DFT results

[r2SCAN] FeZnGaGe [P42nm]: site magnetic moment (max.) = 0.83 μB, saturation magnetic polarisation Js = 0.00 T, lowest energy among non-FM spin configurations, referenced to FM = -7 meV per magnetic atom
[r2SCAN] Gd2MnN2 [I4/mmm]: site magnetic moment (max.) = 6.93 μB, saturation magnetic polarisation Js = 1.63 T, magnitude of the spin polarisation of the Fermi-level density of states = 75 %, lowest energy among non-FM spin configurations, referenced to FM = -96 meV per magnetic atom
[r2SCAN] Fe-Sn compound Fe3Sn [Pm-3m, No. 221]: site magnetic moment (max.) = 2.81 μB, saturation magnetic polarisation Js = 1.65 T, magnitude of the spin polarisation of the Fermi-level density of states = 14 %; vs expt.: Fe3Sn (P63/mmc): ordered moment 2.27 μB (single crystal, for Fe, 2 K, SQUID saturation magnetisation per Fe), saturation magnetisation 1.48 T (300 K)
[r2SCAN] Cs4VSe4 (cesium vanadium selenide) [P42/nmc, No. 137] (remark: the magnetic order is undecided): site magnetic moment (max.) = 1.00 μB, saturation magnetic polarisation Js = 0.03 T, lowest energy among non-FM spin configurations, referenced to FM = 0.0 meV per magnetic atom
[r2SCAN] Ni-Pd compound Ni2Pd3 [I4/mmm, No. 139]: site magnetic moment (max.) = 1.03 μB, saturation magnetic polarisation Js = 0.51 T, magnitude of the spin polarisation of the Fermi-level density of states = 77 %, lowest energy among non-FM spin configurations, referenced to FM = 10 meV per magnetic atom
[r2SCAN] CuMn2Te3 (copper manganese telluride) [Imm2, No. 44]: site magnetic moment (max.) = 4.31 μB, saturation magnetic polarisation Js = 0.60 T, magnitude of the spin polarisation of the Fermi-level density of states = 100 %, lowest energy among non-FM spin configurations, referenced to FM = 34 meV per magnetic atom
[r2SCAN] Fe-Ni-Pt compound FeNi2Pt [P4/mmm, No. 123]: site magnetic moment (max.) = 3.36 μB, saturation magnetic polarisation Js = 1.27 T, magnitude of the spin polarisation of the Fermi-level density of states = 55 %, lowest energy among non-FM spin configurations, referenced to FM = 89 meV per magnetic atom
[r2SCAN] TiV3Mo2Si2 (titanium vanadium molybdenum silicide) [C2, No. 5]: site magnetic moment (max.) = 0.17 μB, saturation magnetic polarisation Js = 0.05 T, magnitude of the spin polarisation of the Fermi-level density of states = 15 %
[r2SCAN] VBe2C2 [P63/mmc] (remark: the magnetic order is undecided): site magnetic moment (max.) = 0.61 μB, saturation magnetic polarisation Js = 0.24 T, magnitude of the spin polarisation of the Fermi-level density of states = 48 %, lowest energy among non-FM spin configurations, referenced to FM = 7.7 meV per magnetic atom
[r2SCAN] GdZnPO [R-3m]: site magnetic moment (max.) = 6.72 μB
[PBEsol] Sc-Ti-Re-In compound Sc2Ti2ReIn [P4/mmm, No. 123] (remark: the magnetic order is undecided): site magnetic moment (max.) = 0.34 μB, saturation magnetic polarisation Js = 0.00 T, magnitude of the spin polarisation of the Fermi-level density of states = 0.00 %, lowest energy among non-FM spin configurations, referenced to FM = -3 meV per magnetic atom
[r2SCAN] Fe4Co8Ga3Ge (iron cobalt gallium germanide) [R-3m, No. 166]: site magnetic moment (max.) = 2.99 μB, saturation magnetic polarisation Js = 1.35 T, magnitude of the spin polarisation of the Fermi-level density of states = 40 %, lowest energy among non-FM spin configurations, referenced to FM = 92 meV per magnetic atom